First-principles data

According to rVV10, trigonal ordered GeS1.5Se0.5 (#156) has a theoretical VBM–CBM gap of 0.0 eV.
According to HSE06@PBE, GeSi7 (C2/m) (-0.75% biaxial strain in the (010) plane) has a theoretical VBM–CBM gap of 1.0 eV.
At the LDA level, AlB7N8 (Imm2) shows a theoretical VBM–CBM gap of 2.1 eV.
According to optB88-vdW, CoCl2 (C2/m) (on the lattice of MnCl2) has a theoretical VBM–CBM gap of 0.2 eV. Experimentally, unstrained CoCl2 (R-3m) has an optical gap of 3.35 eV (single crystal, charge-transfer absorption edge).
According to HSE06@PBE, monoclinic MgCaH4 (#11) (-2.25% biaxial strain in the (010) plane) has a theoretical VBM–CBM gap of 3.3 eV.
According to revTPSS, trigonal Al2PCl (#156) has a theoretical VBM–CBM gap of 0.5 eV.
At the HSE06 level, orthorhombic MnGeTe2 (#47) (remark: doubtful: the gap is so narrow that the bands may be crossed or inverted) shows a theoretical VBM–CBM gap of 0.1 eV.
According to PBEsol, MgCdTe2 (P3m1) (at 2 GPa) has a theoretical VBM–CBM gap of 1.4 eV.
According to GW (G₀W₀@PBE), α-AlH3 (at 4.5 GPa) has a theoretical VBM–CBM gap of 4.8 eV. Experiment gives AlH3 (R-3c) at ambient pressure an optical gap of 3.72 eV (powder, UV-vis diffuse reflectance absorption edge).
According to r2SCAN, monoclinic Ti2TaHf3N6 (#12) (-1.5% biaxial strain in the (001) plane) has a theoretical VBM–CBM gap of 0.0 eV.
According to HSE06@PBE, low cristobalite (SiO2) has a theoretical VBM–CBM gap of 7.3 eV. When SiO2 (amorphous, fused silica) is measured, the band gap is 9.0 eV (298 K).
At the PBEsol level, monoclinic Ti4Pb2O9F2 (#12) (+2.25% shear strain between [010] and [100]) shows a theoretical VBM–CBM gap of 2.3 eV. As measured, unstrained Ti4Pb2O9F2 (C2/m) has an optical gap of 3.0 eV (at an unstated temperature, by diffuse reflectance spectroscopy).
At the r2SCAN level, orthorhombic ordered Hf0.5Zr0.5NbO4 (#38) (+1% biaxial strain in the (001) plane) shows a theoretical VBM–CBM gap of 0.0 eV.
At the LDA+SOC level, InLiO (P4/mmm) (-2.25% biaxial strain in the (001) plane) shows a theoretical VBM–CBM gap of 0.0 eV.
According to HSEsol, cubic ordered Al0.75Ga0.25Bi (#215) (+1% biaxial strain in the (001) plane) has a theoretical VBM–CBM gap of 0.2 eV.
At the PBEsol level, AgSi4 (Fmmm) shows a theoretical VBM–CBM gap of 0.0 eV.